DFT results

Sn$_{2}$LaKO$_{6}$ [Imm2]; r2SCAN; E$_{f}$: -2.3 eV atom⁻¹
Nb$_{2}$Ta [Cmmm]; LDA; N(E) within ~0.2 eV of E$_{F}$: 1.486 states/eV per atom
Cd$_{2}$Mg$_{2}$Se$_{2}$TeS [P1]; mBEEF; E$_{f}$: -1.0 eV atom⁻¹
NaBO$_{2}$ (sodium metaborate) [I$\bar{4}$2d]; HLE17 (remark: doubtful); harmonic mean of the directional hole effective masses: 2.057 m_0
Heusler Co$_{2}$FeGe [Fm$\bar{3}$m]; PBEsol+SOC; net magnetization: 1.4 μB/atom [experiment: saturation moment per atom 1.385 μB (full-Heusler)]
Ga$_{2}$PN [P4/mmm], -2.4% equibiaxial strain in (001); HSE06; N(E) within ~0.2 eV of E$_{F}$: 0.229 states/eV per atom; ⟨v$_{F}$⟩: 6.895 10⁵ m/s; strain-induced change in total energy: 15.29 meV per atom; mean in-plane stress σ$_{∥}$ (positive = tensile): -8.141 GPa
AlB3PNAs2 [Cm]; r2SCAN (remark: doubtful: the cell and its end members may not have kept one structure); mixing enthalpy with respect to Cmm2 AlB$_{3}$P$_{2}$As$_{2}$ and Cmm2 AlB$_{3}$N$_{2}$As$_{2}$: 64.90 meV per atom
InAu$_{2}$AgSb$_{2}$ [P$\bar{4}$m2]; TPSS (remark: doubtful: it includes the strain energy of another functional's geometry); E$_{f}$: 0.0 eV atom⁻¹
Ga$_{5}$PAs$_{3}$Sb [R3m], +0.75% [11$\bar{2}$0] uniaxial strain; PBEsol; atomic volume: 23 A^3/atom
Cu2MnI4 [I-42m]; LDA; highest spin moment of any atom: 4.598 Bohr magnetons
IrNiRu$_{2}$Sr$_{2}$As$_{4}$ [C222]; HISS; N(E) within ~0.2 eV of E$_{F}$: 0.292 states/eV per atom
AgSr$_{2}$ [Pnnm]; PBEsol; atomic volume: 42 A^3/atom
Ga$_{2}$PtLi [Fm$\bar{3}$m]; PET-OMAD-S (machine-learned potential) (remark: without LO-TO splitting); highest optical phonon frequency at Γ: 344 1/cm
H$_{3}$SBr [R3m], +1.5% [1$\bar{1}$00] uniaxial strain; optB88-vdW; atomic volume: 15 A^3/atom
YLiAu4 [R3m]; HSE06; calculated band gap: 0.0 eV
NiRuHfSi$_{2}$ [I$\bar{4}$m2]; LDA; E$_{f}$: -0.8 eV atom⁻¹
MgCaGe [F$\bar{4}$3m]; PBEsol; harmonic mean of the directional hole effective masses: 1.060 m_0; modulus of rigidity (Hill average): 30.74 GPa; Hill Young's modulus E$_{H}$: 74.86 GPa; stiffness matrix element C11: 98.34 GPa; stiffness matrix element C12: 17.09 GPa
A15 Mo3Ge [Pm-3n]; vdW-DF2 (remark: doubtful: it includes the strain energy of another functional's geometry); E$_{f}$: 0.1 eV atom⁻¹ [experiment: formation enthalpy -21 kJ/mol]
AgInSn2 [P4/mmm]; r2SCAN; atomic volume: 24 A^3/atom
TiWP [Pmmn]; PBEsol; ρ(300 K): 51 μΩ-cm
ordered PtS$_{0.75}$Se$_{1.25}$ [P3m1], +1% equibiaxial strain in (0001); r2SCAN+D3(BJ) (remark: without LO-TO splitting); highest optical phonon frequency at Γ: 316 1/cm
MgNaSbO$_{4}$ [I$\bar{4}$], pressurized to 20 GPa; HSE06; atomic volume: 11 A^3/atom
Mg$_{3}$RbCs$_{2}$H$_{9}$ [R$\bar{3}$m]; HSEsol; atomic volume: 16 A^3/atom
cubic spinel V$_{2}$CdO$_{4}$; r2SCAN (remark: not the ground state); net magnetization: 0.6 μB/atom